First-principles data

With DFT (r2SCAN), we obtain for Ag2 Ba1 in P6/mmm a mean formation energy of a set of vacancies of 1.06 eV.

Measurements on NdCo2P2 (I4/mmm) find an ordered moment of 2.78 μB (for Nd, 2 K, neutron powder diffraction). With DFT (r2SCAN), we obtain for ThCr2Si2-type NdCo₂P₂ (remark: 4f moments left out; the magnetic order is undecided) a maximum local moment m_max of 0.87 Bohr magnetons, a spontaneous magnetization of 0.27 T, an absolute DOS spin polarization at EF of 14 % and an energy by which FM order is favored over the best competing order of 0.0 meV per magnetic atom.

With DFT (r2SCAN), we obtain for the (103) facet of Au1 Cu7 N16 P8 in I4̄ (remark: may be polar) a specific surface energy of 1.40 J/m^2.

Calculations on Rb2 S3 Si1 in C2/m with hybrid DFT (HSE06) yield a calculated smallest direct band-gap energy Eg,dir of 3.99 eV and a calculated Eg (with SOC) of 3.91 eV.

With DFT (r2SCAN), we obtain for Nb1 O32 Si7 Zr8 in I4̄ a maximum local moment m_max of 0.37 Bohr magnetons, a spontaneous magnetization of 0.00 T and an energy by which FM order is favored over the best competing order of -5 meV per magnetic atom.

With r²SCAN+rVV10, we obtain for Th3RuTe2 in Cmcm a cell volume per atom of 27.4 Å3/atom.

Calculations on the (110) surface of CaCu9Si2 in I41/amd with DFT (r2SCAN) yield a work function Φ of 3.87 eV.

With r²SCAN+rVV10, we obtain for the (100) facet of half-Heusler YNiBi (treated as non-magnetic) a work function Φ of 3.44 eV.